Crystal  Symmetry  Case  Method  Remark  Result  experiment
Sc<sub>10</sub>Sn<sub>3</sub>Sb<sub>3</sub>  No. 189  -  DFT (PBEsol)  -  density of states within about 0.4 eV of the Fermi energy 0.828 states/eV per atom  -
YB<sub>6</sub>  No. 221  Al incorporated on the B sublattice, site fraction 1/24  HSE06 hybrid DFT  -  ΔE<sub>sub</sub> 3.7 eV  -
Pd<sub>2</sub>Ge  No. 157  Sn incorporated on the Pd sublattice (11-fold site), site fraction 1/18  DFT (PBEsol)  -  density of states within about 0.4 eV of the Fermi energy 0.243 states/eV per atom  -
(1 0 0)-oriented Fe<sub>2</sub>PtNi surface  No. 139  3.6-Å-thick slab  EAM (force field)  -  surface energy per unit area 2.4 J/m²  -
Ag<sub>2</sub>Cu<sub>5</sub>  No. 139  -  MACE-MPA-0 (machine-learned potential)  -  single-crystal elastic constant C44 60.26 GPa; Poisson's ratio from the Hill-averaged bulk and shear moduli 0.372; longitudinal sound velocity v<sub>l</sub> (polycrystalline) 4.064 km s⁻¹; polycrystalline shear wave velocity 1.835 km s⁻¹; Debye characteristic temperature from elastic data 257.0 K  -
Zn<sub>2</sub>Pt<sub>3</sub>Si  No. 166  -  PET-OMAD-S (machine-learned potential)  -  cell volume per atom 15 Å3/atom  -
(11-20)-oriented CdSnCl<sub>6</sub> surface  No. 148  9.4-Å-thick slab  DFT-LDA  -  IP 7.7 eV  -
(0 1 0)-oriented Mn<sub>2</sub>ZrWO<sub>8</sub> surface  No. 65  10.5-Å-thick slab  PBEsol+DMFT  not the ground state  largest lasting magnetic moment of any d shell in the paramagnetic regime 3.916 μB; maximum instantaneous local moment of a d shell 3.993 μB  -
RuCu<sub>3</sub>Al<sub>6</sub>  No. 156  Fe incorporated on the Al sublattice (site 3 of 6), site fraction 1/24  r2SCAN+rVV10  doubtful: it includes the strain energy of another functional's geometry  ΔE<sub>sub</sub> 1.6 eV  -
GeSi<sub>2</sub>  No. 141  -  r2SCAN+rVV10  -  calculated smallest valence-to-conduction band gap at the same k-point 0.613 eV  -
MoSi2-type Cr<sub>2</sub>Al  -  vanadium incorporated on the Cr sublattice, site fraction 1/18  DFT (PBEsol)  -  ΔE<sub>sub</sub> -0.1 eV  -
Rb<sub>2</sub>SrSnTe<sub>4</sub>  No. 121  -  HSE06 hybrid DFT  -  formation enthalpy -1.1 eV/atom  -
ScPd14Zn  P4/mmm  neutral Pd vacancy (site 2 of 5), 32-atom cell, from the pure elements  r2SCAN meta-GGA  -  ΔE<sub>f</sub> 1.0 eV  -
(0 1 0)-oriented Ti<sub>3</sub>Mo<sub>2</sub>Pt surface  No. 65  13.2-Å-thick slab  r2SCAN meta-GGA  -  average nearest-neighbor distance 2.658 Å; extent of the slab's atomic coordinates along the surface normal 11.11 Å; smallest interatomic separation 2.615 Å  -
Hf<sub>2</sub>VSnS<sub>8</sub>  No. 10  neutral S vacancy (next to 1 Hf and 2 V), supercell size: 36 atoms, reference: pure elements  r2SCAN+D3(BJ)  -  ΔE<sub>f</sub> 1.1 eV  -
LiCl  No. 194  neutral Cl vacancy, supercell of 48 atoms  r2SCAN meta-GGA  -  calculated widest band gap in the vicinity of the Fermi level 4.350 eV; calculated ε(lowest unoccupied) − ε(highest occupied) 1.238 eV  undoped LiCl (Fm-3m): band gap 9.4 eV
ZrRhAl<sub>2</sub>  No. 123  Ga incorporated on the Al sublattice, site fraction 1/16  r2SCAN meta-GGA  -  ΔE<sub>sub</sub> 0.3 eV  -
SrCaCr2O8  I-4m2  neutral F interstitial, 36-atom cell  DFT (PBEsol)  doubtful  calculated widest band gap in the vicinity of the Fermi level 1.641 eV  -
L10 AuCu  P4/mmm  Pb substituting for Au, 1 in 16  PET-OMat-S (machine-learned potential)  -  ΔE<sub>sub</sub> 1.0 eV  -
Ti<sub>4</sub>Mo<sub>2</sub>Si<sub>5</sub>  No. 15  -  r2SCAN+SOC  -  density of states within about 0.4 eV of the Fermi energy 0.453 states/eV per atom  -
(11-20)-oriented Y<sub>2</sub>CuAl<sub>3</sub> surface  No. 156  6.6-Å-thick slab  BEEF-vdW  -  electron work function 4.1 eV  -
VSnSe4  C2/m  sheet, 1 layer  r2SCAN meta-GGA  -  density of states within about 0.2 eV of the Fermi energy 0.330 states/eV per atom; spin polarization near E<sub>F</sub> 68.63 %; largest on-site spin moment 1.365 μB  -
Hg<sub>2</sub>Mg<sub>2</sub>BeSe<sub>3</sub>Te<sub>2</sub>  No. 8  -  WC  doubtful: it includes the strain energy of another functional's geometry  ΔE<sub>mix</sub> vs. Cm Hg<sub>2</sub>Be<sub>3</sub>Se<sub>3</sub>Te<sub>2</sub> and Cm Hg<sub>2</sub>Mg<sub>3</sub>Se<sub>3</sub>Te<sub>2</sub> 24.96 meV atom⁻¹  -
(1 0 0)-oriented Sc<sub>2</sub>BiSbO<sub>8</sub> surface  No. 65  10.0-Å-thick slab  LAK  doubtful: it includes the strain energy of another functional's geometry  surface energy per unit area 1.8 J/m²  -